First-principles data

BiAgK2 (Cmcm, #63) by vdW-DF-cx => formation energy -0.34 eV/atom
orthorhombic NiGe (Pnma), (001) surface, 11.5 Å film by GGA-PBEsol => mean distance to the nearest neighbour 2.332 Å, distance between the film's outermost nuclei 10.27 Å, shortest distance between two atoms 2.318 Å
ordered K2Sn0.5Si0.5O3 (P2_1/m, #11) by SevenNet-0+D3(BJ) (machine-learned potential) => energy of mixing from K2SnO3 and K2SiO3 in the Pnma structure 39.92 meV/atom
B20 GaPt(110) surface, 6.9-Å-thick slab by GGA-PBE (remark: doubtful: it includes the strain energy of another functional's geometry) => surface energy 1.01 J/m2
ordered InSbSe0.5Te2.5 (Cm, #8) by r2SCAN+D3(BJ) (remark: doubtful) => density of states within about 0.4 eV of the Fermi level 0.206 states/eV per atom
ZrTiO4 (P21), (001) surface, 15.4 Å film by r²SCAN => theoretical smallest direct gap 3.024 eV [experiment: bulk ZrTiO4 (alloy, Pbcn): band gap 3.65 eV (diffuse reflectance at room temperature)]
stishovite (SiO2) (P42/mnm) by PBE+D3 => theoretical band gap 5.71 eV [experiment: optical gap 8.75 eV (single crystal, 290 K, optical absorption threshold)]
Al3NO3 (R-3m, #166) by HSE06@PBE => theoretical widest gap near the Fermi level 5.606 eV, theoretical gap between filled and empty levels 5.606 eV
InAu2ScO4 (P-3m1, #164), neutral O vacancy (next to 1 Au and 3 Sc), 32-atom supercell, referenced to the pure elements by GGA-PBEsol => formation energy 4.05 eV
alpha-bismuth by WC (remark: doubtful) => density of states within about 0.2 eV of the Fermi level 0.049 states/eV per atom
zinc-blende aluminum arsenide (F-43m, #216) by GGA-PBEsol => theoretical band gap 1.34 eV [experiment: band gap 2.15 eV (zincblende, 300 K, indirect, excitonic gap, photoluminescence)]
NaCl-type hafnium monocarbide, B incorporated on the C sublattice, site fraction 1/16 by DFT-LDA => density of states within about 0.4 eV of the Fermi level 0.170 states/eV per atom
MgZnO2 (Pmn21), (100) surface, 9.9 Å film by GGA-PBE => electron affinity 3.65 eV
body-centered cubic radium(110) surface, 14.3-Å-thick slab by r²SCAN => surface energy 0.27 J/m2
Mo2Ti(010) surface (Fmmm, #69), 11.4-Å-thick slab by GGA-PBE => mean distance to the nearest neighbour 2.689 Å, distance between the film's outermost nuclei 9.172 Å, shortest distance between two atoms 2.640 Å
C54 TiSi2 (Fddd), (010) surface, 8.2 Å film by GGA-PBEsol => mean distance to the nearest neighbour 2.493 Å, distance between the film's outermost nuclei 7.082 Å, shortest distance between two atoms 2.482 Å
SrNi2Ge2 (I4/mmm), (100) surface, 12.4 Å film by GGA-PBEsol => surface energy 1.20 J/m2
HfO2, (100) film, about 12 Å thick by GGA-PBEsol => ionization potential 7.70 eV
corundum-type In2O3 (R-3c) by HSE06@PBE => theoretical band gap 2.65 eV [experiment: band gap 3.0 eV (corundum type, approximate)]
FeBiSbTe4 (R3m), sheet, 1 layer by rev-vdW-DF2 => work function 4.60 eV
InGa3Se3S (P3m1), neutral S-on-Se antisite (site 1 of 3), 32-atom cell by PBE+D3(BJ) => theoretical widest gap near the Fermi level 0.785 eV, theoretical gap between filled and empty levels 0.785 eV
AgLiCl2 (R3m, #160), Mg incorporated on the Ag sublattice, 25% Mg-doped by GGA-PBEsol (remark: doubtful) => change in volume per atom -5.167 %
InB3P2Sb2(11-20) surface (R3m, #160), 3.7-Å-thick slab by HSE03 => theoretical smallest direct gap 1.738 eV
magnesium metagermanate (MgGeO3) (C2/m, #12) by HSE06@PBE => theoretical band gap 3.96 eV [experiment: MgGeO3 (Pbca): optical gap 5.68 eV (polycrystal, 295 K, diffuse reflectance)]
aluminum oxide (Al2O3) (R3m, #160), (11-20) facet, 6.1-Å-thick slab by rigid-ion Morse (force field) => surface energy 2.31 J/m2 [experiment: Al2O3 (phase not stated): mean surface energy 0.905 J/m² (polycrystal)]
ordered GeAs0.5P0.5 (Cm, #8) by r2SCAN+D3(BJ) (remark: doubtful: it includes the strain energy of another functional's geometry) => formation energy -0.02 eV/atom
AgAuTa6 (Pm-3, #200), Cu incorporated on the Ag sublattice, site fraction 1/4 by SevenNet-l3i5 (machine-learned potential) => substitution energy -0.74 eV
GaNi2Sb(100) surface (Pmn2_1, #31), 3.6-Å-thick slab by DFT-LDA => work function 4.58 eV
MoPt2-type Ni2V(001) surface, 7.5-Å-thick slab by r²SCAN (remark: doubtful: it includes the strain energy of another functional's geometry) => surface energy 2.99 J/m2
BiSbTe3 (Immm, #71) by GGA-PBE => lattice constant a 4.557 Å, lattice constant b 6.431 Å, lattice constant c 22.63 Å
YInTeSe (R3m), (11-20) surface, 6.3 Å film by HSE => theoretical band gap 1.69 eV
2H-tungsten disulphide (P6_3/mmc, #194), neutral W vacancy, biaxial ε∥ = +2.4% on (0001), 24 atoms/cell by PBE+D3(BJ) => mean outward shift of the defect site's first shell of neighbours 0.030 Å, largest shift of a host atom 0.084 Å